Calculated properties

PET-MAD-S 1.6 (machine-learned potential) predicts that TaVCN (space group P4/mmm) (remark: without LO-TO splitting) has an ω_max(Γ) of 599 1/cm.

PBE+D3(BJ) predicts that Ga4TeSeS2 (space group P3m1) (-3.6% biaxial strain in the (0001) plane, other dimensions held) (remark: without LO-TO splitting) has an ω_max(Γ) of 356 1/cm.

DFT (PBEsol) gives PbZnSeTe (space group P3m1) (remark: without LO-TO splitting) an ω_max(Γ) of 204 1/cm.

DFT (PBEsol) gives L12 PdCu3 (space group Pm-3m) (remark: without LO-TO splitting) an ω_max(Γ) of 252 1/cm.

PBE+D3(BJ) predicts that Si2CO2 (space group I-4m2) (remark: without LO-TO splitting) has an ω_max(Γ) of 955 1/cm.

DFT (PBEsol) predicts that Na3OCl (space group Pm-3m) (remark: without LO-TO splitting) has an ω_max(Γ) of 409 1/cm.

DFT-LDA gives fluorite-type cobalt disilicide (space group Fm-3m) (+3% uniaxial strain along [110], other dimensions held) (remark: without LO-TO splitting) an ω_max(Γ) of 338 1/cm.

PET-OMAD-S (machine-learned potential) gives YSc4InN6 (space group C2/m) (remark: without LO-TO splitting) an ω_max(Γ) of 614 1/cm.

PET-OMAD-S+D3(BJ) (machine-learned potential) predicts that In4TeSeS2 (space group P3m1) (remark: without LO-TO splitting) has an ω_max(Γ) of 271 1/cm.

DFT (PBE) predicts that Zn5S3Te2 (space group R3m) (remark: without LO-TO splitting) has an ω_max(Γ) of 315 1/cm.

DFT (PBE) gives Cd2HgS3 (space group P3m1) (+2% biaxial strain in the (0001) plane, other dimensions held) (remark: without LO-TO splitting) an ω_max(Γ) of 263 1/cm.

DFT (PBEsol) gives magnesium tin nitride (MgSnN2) (space group P3m1) (at 12 GPa) (remark: without LO-TO splitting) an ω_max(Γ) of 701 1/cm.

PET-OMat-S (machine-learned potential) predicts that SnGeSi2P4 (space group I-4) (remark: without LO-TO splitting) has an ω_max(Γ) of 473 1/cm.

DFT (PBEsol) gives cubic Laves phase LaAl2 (space group Fd-3m) (remark: without LO-TO splitting) an ω_max(Γ) of 327 1/cm.

As measured, unstrained Li2CO3 (C2/c) has a highest zone-centre phonon of 1468 cm⁻¹ (powder, ATR infrared spectroscopy). DFT (PBE) gives monoclinic lithium carbonate (-2.25% biaxial strain in the (100) plane) (remark: without LO-TO splitting) an ω_max(Γ) of 1460 1/cm.

PET-OMAD-S (machine-learned potential) gives AuSbTeSe (space group R3m) (remark: without LO-TO splitting) an ω_max(Γ) of 148 1/cm.

PET-OMAD-S (machine-learned potential) gives Ga2B2N3Sb (space group Amm2) (remark: without LO-TO splitting) an ω_max(Γ) of 1785 1/cm.

r2SCAN meta-GGA predicts that a sheet of H2ZnO2 (+2% biaxial strain in its plane) (remark: without LO-TO splitting) has an ω_max(Γ) of 3858 1/cm.

SevenNet-l3i5 (machine-learned potential) gives SbB4As5 (space group R3m) (remark: without LO-TO splitting) an ω_max(Γ) of 610 1/cm.

DFT (PBEsol) predicts that PtFe3 (space group P4/mmm) (on the lattice of MnFe3) (remark: without LO-TO splitting) has an ω_max(Γ) of 309 1/cm.

Experiment gives BaSe (Fm-3m) at ambient pressure a highest zone-centre phonon of 100 cm⁻¹ (infrared reflection TO mode). r2SCAN meta-GGA gives rock salt barium selenide (at 0.5 GPa) (remark: without LO-TO splitting) an ω_max(Γ) of 111 1/cm.

GFN1-xTB (tight binding) predicts that Sn3Si (space group P63mc) (remark: without LO-TO splitting) has an ω_max(Γ) of 347 1/cm.

PET-OMat-S (machine-learned potential) predicts that SrVP2 (space group Cmce) (remark: without LO-TO splitting) has an ω_max(Γ) of 430 1/cm.

DFT-LDA predicts that Al2AsBi (space group P3m1) (remark: without LO-TO splitting) has an ω_max(Γ) of 358 1/cm.